Simulation summary

Q: What does SevenNet-0 (machine-learned potential) give for HfTaO4 (P4/mmm) (remark: without LO-TO splitting)?
A: The highest optical phonon frequency at Γ is 573 cm^-1.

Task: estimate the DFT-PBE result for BeZnO2 (P3m1) ([1-100] axis strained uniaxially by -0.5%).
Answer: volume per atom 9.6 Å³ per atom

Task: estimate the SCAN result for TiPd (R-3m) (remark: doubtful: it includes the strain energy of another functional's geometry).
Answer: relative energy E_rel vs. the CsCl-type polymorph 136.8 meV atom⁻¹

Q: What does rev-vdW-DF2 give for CrTaTe4 (P-6m2)?
A: The spin polarization near the Fermi level is 34.22 % and the maximum atom-resolved spin moment is 2.352 μ_B.

Task: estimate the DFT-PBE result for titanium aluminide (P-6m2) ((11-20) in-plane biaxial strain of +1.6%, no out-of-plane cell relaxation).
Answer: average nearest-neighbor distance ⟨d_NN⟩ 2.880 Å, shortest Ti nearest-neighbour distance 2.880 Å and distance from titanium to the furthest atom in its first coordination sphere 2.915 Å

Task: estimate the DFT-PBE result for HfCu2Al (P4mm).
Answer: elastic modulus C13 105.7 GPa, elastic modulus C33 160.1 GPa, elastic modulus C44 75.30 GPa and Poisson's ratio (Hill) 0.332

Q: What does MACE-MPA-0 (machine-learned potential) give for CoNi4Si10 (R-3m)?
A: The K_0 is 174 GPa.

Q: What does HSE06@PBE give for Ba2CaTeO6 (I4/m)?
A: The calculated band-gap energy is 4.77 eV.

Task: estimate the DFT-PBE result for HfV3O8 (Immm).
Answer: density 5.969 g/cc, average nearest-neighbor distance ⟨d_NN⟩ 1.944 Å, lattice parameter along the a axis 5.925 Å, cell length b 6.523 Å, cell parameter along the c axis 6.612 Å and average V-site bond length (6 nearest neighbors) 1.946 Å

Q: What does DFT-PBE give for EuCo2Al9 (P6/mmm) (at 5 GPa)?
A: The maximum atom-resolved spin moment is 6.578 μ_B.

Task: estimate the TPSS result for Zr2Ge2TeO (P4mm) (remark: doubtful: the average over energy may be far from the value at the Fermi level itself, and can even change the other way).
Answer: N(E) within ~0.2 eV of E_F 0.167 states/eV per atom

Task: estimate the PET-OMat-S (machine-learned potential) result for lead bromide iodide (P4/nmm).
Answer: formation enthalpy -0.85 eV/atom

Q: What does PBE+D3(BJ) give for CuInCl4 (P2/m) (remark: without LO-TO splitting)?
A: The highest optical phonon frequency at Γ is 281 cm^-1.

Task: estimate the DFT (r2SCAN) result for Ge8S3Se5 (C2/m) (pressure: 0.5 GPa).
Answer: distance from germanium to the furthest atom in its first coordination sphere 2.798 Å and volumetric change -0.824 %

Q: What does PET-OMAD-S (machine-learned potential) give for aluminum (I4/mmm)?
A: The volume per atom is 16.7 Å³ per atom.
When Al (Fm-3m) is measured, the volume is 16.60 Å³/atom (diffraction).

Q: What does DFT-PBEsol give for HZO (P-4m2)?
A: The volume per atom is 11.0 Å³ per atom.